ordered Sn₀.₁₂₅Si₀.₃₇₅Ge₀.₅ [P4̄m2], uniaxially strained by +0.8% along [001] by HSE06@PBE -> computed smallest valence-to-conduction band gap at the same k-point 0.929 eV
Lu2ScAlO6 [P4/mmm] by DFT-PBE -> computed smallest valence-to-conduction band gap at the same k-point 2.698 eV
Zr₂HfGeO₈ [Pmm2] by DFT-PBE -> computed smallest valence-to-conduction band gap at the same k-point 1.132 eV
NaICl₂ [R3̄m] by GW (G0W0 from PBE) -> computed smallest valence-to-conduction band gap at the same k-point 4.405 eV
antifluorite Na₂Se by HSE06@PBE -> computed smallest valence-to-conduction band gap at the same k-point 2.955 eV
ordered Ge₀.₅Si₂.₅N₄ [Pm], +2% equibiaxial strain in (001) by rSCAN -> computed smallest valence-to-conduction band gap at the same k-point 4.604 eV
rocksalt YN by DFT-HSE06 -> computed smallest valence-to-conduction band gap at the same k-point 1.592 eV; vs measured: smallest direct gap = 1.45 eV (powder, optical absorption edge)
barium titanium oxide (BaTiO₃) [C222₁] by PBEsol0 -> computed smallest valence-to-conduction band gap at the same k-point 4.338 eV; vs measured: BaTiO3 (tetragonal, P4mm): smallest direct gap = 3.13 eV (single crystal, 298 K, from k^2 extrapolation, optical absorption edge)
wurtzite BeTe [P6₃mc] by RPBE -> computed smallest valence-to-conduction band gap at the same k-point 2.722 eV; vs measured: BeTe (F-43m): smallest direct gap = 4.1 eV (298 K)
lead cadmium sulfide (PbCdS₂) [R3m] by DFT-PBE -> computed smallest valence-to-conduction band gap at the same k-point 1.518 eV
tungsten sulfide (WS₂) [P6₃/mmc], pressurized to 3 GPa by DFT-HSE06 -> computed smallest valence-to-conduction band gap at the same k-point 2.416 eV; vs measured: WS2 (P63/mmc) at ambient pressure: smallest direct gap = 1.97 eV (spectroscopic ellipsometry)
ZrS2 [P42/nmc] by rSCAN -> computed smallest valence-to-conduction band gap at the same k-point 1.221 eV
SnS, sheet, +3% biaxial strain in its plane by HSE06@PBE -> computed smallest valence-to-conduction band gap at the same k-point 1.903 eV
hafnium titanium oxide (Hf₂TiO₆) [I4/mmm], pressurized to 8 GPa by DFT-PBEsol -> computed smallest valence-to-conduction band gap at the same k-point 1.495 eV
ordered BaZr₀.₅Ti₀.₅O₃ [P4/mmm] by DFT-HSE06 -> computed smallest valence-to-conduction band gap at the same k-point 3.711 eV
WMo3O12 [Pm] by AM05+U -> computed smallest valence-to-conduction band gap at the same k-point 2.583 eV
BaTeO₄ [F4̄3m] by PBE0@PBE -> computed smallest valence-to-conduction band gap at the same k-point 4.552 eV
Al2SeS [R3m] by HSE06@PBE -> computed smallest valence-to-conduction band gap at the same k-point 3.290 eV
ordered Hf₀.₅Ti₀.₅O₂ [C2], -2% equibiaxial strain in (001) by GLLB-SC -> computed smallest valence-to-conduction band gap at the same k-point 4.836 eV
Ge₃SSeTe [Cm], shear strain of +4.5% between the [010] and [001] directions by PBE0@PBE -> computed smallest valence-to-conduction band gap at the same k-point 1.398 eV
Mg2Pb2Se3Te [P3m1] by PBE0 -> computed smallest valence-to-conduction band gap at the same k-point 3.014 eV
lanthanum yttrium oxide (La₅YO₉) [Cm] by PBEsol0 -> computed smallest valence-to-conduction band gap at the same k-point 6.099 eV
BN, free-standing 2D crystal, biaxially strained in plane by +0.75% by DFT (LDA) -> computed smallest valence-to-conduction band gap at the same k-point 4.457 eV
β-Sn₃N₄ [P6₃/m] by DFT-HSE06 -> computed smallest valence-to-conduction band gap at the same k-point 1.427 eV; vs measured: Sn3N4 (γ, spinel, Fd-3m): band gap = 1.55 eV
Ga₇PAs₆ [R3] by DFT-PBEsol -> computed smallest valence-to-conduction band gap at the same k-point 0.612 eV
mercury platinum fluoride (HgPtF₆) [R3̄m] by GW (G0W0 from PBE) -> computed smallest valence-to-conduction band gap at the same k-point 3.782 eV
ordered W₀.₅Mo₀.₅Te₂ [P6̄m2], ε_biax = +3% in the (0001) plane, all other strains zero by HSE06@PBE -> computed smallest valence-to-conduction band gap at the same k-point 1.230 eV
TiSSe [P6₃mc], constrained to the SnSSe lattice by optB88-vdW -> computed smallest valence-to-conduction band gap at the same k-point 0.326 eV
wurtzite AlSb [P6₃mc] by HSE06@PBE -> computed smallest valence-to-conduction band gap at the same k-point 1.580 eV; vs measured: AlSb (F-43m): smallest direct gap = 2.2 eV
ordered AlP₀.₇₅As₀.₂₅ [Pm] by MS2 -> computed smallest valence-to-conduction band gap at the same k-point 2.201 eV
ordered GaAs₀.₈₇₅P₀.₁₂₅ [P3m1], -1.6% equibiaxial strain in (0001) by HSE06@PBE -> computed smallest valence-to-conduction band gap at the same k-point 1.499 eV
ordered W₀.₂₅Mo₀.₇₅Se₂ [Pmm2], constrained to the WMo₃S₈ lattice by HSE06@PBE -> computed smallest valence-to-conduction band gap at the same k-point 1.220 eV